First-principles data

intermetallic CoPd2Zn [#99], biaxial ε_∥ = +0.75%, (001) plane by DFT-r2SCAN → magnetic moment 0.5 μB/atom
Fe5Ge7 [I4mm] by MS-PBEl → magnetic moment 0.5 μB/atom
PbVO2H [#123] by GAM → magnetic moment 0.0 μB/atom
Ti4Cr3C2N5 [#160] by rMS-RPBEl → magnetic moment 0.5 μB/atom
L21 MnFe2Si, biaxial ε_∥ = +1%, (001) plane by DFT-HSE06 → magnetic moment 1.9 μB/atom [measured: unstrained MnFe2Si (Fm-3m): saturation moment per atom = 0.575 μB (saturation magnetization)]
Ge2MnTe4 [#166] by DFT-r2SCAN → magnetic moment 0.5 μB/atom
intermetallic Fe3Co4Ni5 [#123] by vdW-DF2 → magnetic moment 1.4 μB/atom
intermetallic Co2NiCu [#11] by HSE12s (remark: doubtful: the run may have ended in a false, metastable or unconverged electronic or spin state) → magnetic moment 1.3 μB/atom
SmCoSi (samarium cobalt silicide) [#129], 9 GPa by DFT-PBEsol → magnetic moment 2.0 μB/atom
CrMnPt4Al2 [P4/mmm], on the lattice of CrMnRh4Al2 by DFT-HSE06 → magnetic moment 1.1 μB/atom
CaMnF6 (calcium manganese fluoride) [#225] by DFT-PBEsol → magnetic moment 0.4 μB/atom
intermetallic Fe8PtNi [#156] by DFT-PBEsol → magnetic moment 2.1 μB/atom
intermetallic Ti2TaMoCo12 [#42], 2.5 GPa by DFT-r2SCAN (remark: doubtful) → magnetic moment 0.7 μB/atom
manganese aluminium boride MAB phase, uniaxially strained by +2% along [001] by DFT-PBEsol → magnetic moment 0.2 μB/atom
intermetallic Ca3NdPd4 [#123] by DFT-r2SCAN → magnetic moment 0.4 μB/atom
perovskite manganese metatitanate by DFT-PBEsol (remark: not the ground state) → magnetic moment 1.0 μB/atom
SrVI4 [P2/m] by HSE06+D3(BJ) → magnetic moment 0.5 μB/atom
W2VS5Te [#156], keeping the W2ZrS5Te lattice by rVV10 → magnetic moment 0.1 μB/atom
MnGaO3 (manganese gallium oxide) [#194] by SCAN+rVV10 → magnetic moment 0.8 μB/atom
BaSrCo4O8 (barium strontium cobalt oxide) [#147], uniaxial [0001] strain of +3%, laterally clamped by DFT-HSE06 → magnetic moment 0.0 μB/atom
Cr3FeS4 (chromium iron sulfide) [#121], keeping the Cu3FeS4 lattice by HISS → magnetic moment 1.8 μB/atom
intermetallic CoCu3 [#65], keeping the CoPt3 lattice by DFT (LDA) → magnetic moment 0.4 μB/atom
CrPTe3 [#12] by DFT (LDA) → magnetic moment 0.5 μB/atom
MgLa2CoO6 [R-3] by DFT-PBEsol → magnetic moment 0.1 μB/atom
FeMoO4Cl [#129] by rVV10 → magnetic moment 0.0 μB/atom
RbMnSb (rubidium manganese antimonide) [#129], keeping the RbMnBi lattice by DFT (LDA) → magnetic moment 0.0 μB/atom
intermetallic MnPb4 [#69], keeping the MnSn4 lattice by DFT-PBEsol → magnetic moment 0.0 μB/atom
Gd2BiO2 [I4/mmm], -2% biaxial strain in the (001) plane by LDA+U+SOC → magnetic moment 2.8 μB/atom
intermetallic Cr3NiAl4 [#123] by DFT-r2SCAN → magnetic moment 1.0 μB/atom
intermetallic MnCo3Fe2Ni2 [#115] by MS-B86bl (remark: not the ground state) → magnetic moment 1.8 μB/atom
Ti2CrIr2NiAl2 [#115], keeping the Ti2CrIr2NiGa2 lattice by DFT-r2SCAN (remark: doubtful) → magnetic moment 0.1 μB/atom
MnAl2Ge (manganese aluminum germanide) [#63], biaxial ε_∥ = +3%, (010) plane by DFT-r2SCAN → magnetic moment 0.1 μB/atom